Simulation summary

| Crystal | Symmetry | Theory | Remark | Result | experimental value |
|---|---|---|---|---|---|
| Be2C | Fm-3m | optB86b-vdW | - | a 4.325 angstrom | a = 4.342 Å (fluorite type) |
| NaCl-type SrSe | - | revTPSS | - | isotropic modulus of rigidity 28.6 GPa; effective isotropic Young modulus Y 70.1 GPa; polycrystalline Poisson's ratio ν 0.227; C11 101 GPa; C12 13.7 GPa; C13 13.7 GPa | - |
| YNiAl | P-62m | revTPSS | - | a 6.887 angstrom; lattice parameter c 3.888 angstrom | a = 7.039 Å (single crystal, single-crystal X-ray diffraction) |
| EuOs4Sb12 | Im-3 | r2SCAN+D4 | - | ΔEf -0.22 eV/atom | - |
| α-Gd | - | PBEsol | - | isotropic modulus of rigidity 24.0 GPa; effective isotropic Young modulus Y 59.5 GPa; polycrystalline Poisson's ratio ν 0.237; C11 74.3 GPa; C12 25.2 GPa; C13 16.3 GPa | shear modulus 22.36 GPa (hcp), Young's modulus 56.2 GPa, Poisson's ratio 0.254 (hcp), C11 66.7 GPa (hcp, single crystal, 298 K), C12 25.59 GPa (single crystal, 300 K), C13 20.73 GPa (single crystal, 300 K) |
| DyNiSb | F-43m | RPBE | - | ΔEf -0.88 eV/atom | - |
| La10OSe14 | I41/acd | vdW-DF-cx | - | a 15.806 angstrom; lattice parameter c 20.859 angstrom | a = 15.888, c = 21.014 Å (153 K, diffraction) |
| PdCrO2 delafossite | - | PBE | - | spin moment per Cr atom 2.22 μ_B | ordered moment 2.2 μB (for Cr, at 2 K, by neutron diffraction, on a single crystal) |
| SbAs | R3m | B3LYP | it relaxed far from the starting structure | calculated bandgap 2.57 eV | band gap 0 eV (metallic, no gap) |
| B1 PbTe | - | vdW-DF-cx | - | longitudinal elastic wave velocity 3.11 km/s; transverse sound velocity 1.80 km/s; Debye temperature θD 172 K | longitudinal speed of sound 2910 m/s, or 2.91 km/s (300 K, ultrasonic pulse-echo), transverse speed of sound 1610 m/s (300 K, ultrasonic pulse-echo), Debye temperature 125 K (cubic, single crystal) |
| Fe2BP3O12 | P63/m | BEEF-vdW | - | calculated minimum direct band gap 1.51 eV | - |
| Ag7PbP3S12 | P21/c | r2SCAN0 | it relaxed far from the starting structure | calculated bandgap 3.76 eV | Ag7PbP3S12 (monoclinic): band gap 2.09 eV |